YCo3 (R-3m): theory against experiment

Volume. Calculations give 14.64 Å³/atom with MACE-MPA-0 (machine-learned potential), 14.69 Å³/atom with DFT-r2SCAN, 13.78 Å³/atom with DFT-PBEsol, 14.55 Å³/atom with DFT-PBE, 13.99 Å³/atom with revTPSS, 14.53 Å³/atom with SevenNet-l3i5 (machine-learned potential) and 14.35 Å³/atom with PET-OMat-S (machine-learned potential). Experiment gives 14.79 Å³/atom (diffraction) and 14.77 Å³/atom (diffraction).

Lattice constant a. Calculations give 4.887 Å with DFT-PBEsol and 5.033 Å with DFT-r2SCAN. Experiment gives 5.004 Å (PuNi3 type, powder, Debye-Scherrer X-ray diffraction), 5.018 Å (diffraction), 5.02 Å (diffraction) and 5.005 Å (PuNi3 type).

Net moment. Calculations give 0.501 μB/atom with DFT (LDA), 0.866 μB/atom with WC, 0.887 μB/atom with DFT-PBE, 1.008 μB/atom with DFT-r2SCAN, 0.809 μB/atom with vdW-DF-cx, 0.971 μB/atom with SCAN and 0.82 μB/atom with DFT-PBEsol. In the lab it is 0.38 μB (saturation moment per atom, crystalline, average Co moment).